- In2MoO6 in P42/mnm: DFT (r2SCAN) volume 12 Å³ per atom
- Ba3SrCa2W2O12 in P1: r²SCAN+rVV10 volume 14 Å³ per atom
- Ce3VO6 in R-3: DFT (r2SCAN) volume 15 Å³ per atom
- RbAs in P212121: r²SCAN+rVV10 volume 34 Å³ per atom [expt.: volume 34.27 Å³/atom (diffraction)]
- BiGaTeO6 in P312: DFT-PBEsol volume 13 Å³ per atom
- CdIn10S16 in P-4m2, no spin: DFT (r2SCAN) volume 24 Å³ per atom
- ZnCrN2 in Pna21: DFT (r2SCAN) volume 11 Å³ per atom
- hexagonal iron germanide: DFT (r2SCAN) volume 15 Å³ per atom [expt.: FeGe (P213): volume 12.89 Å³/atom (diffraction)]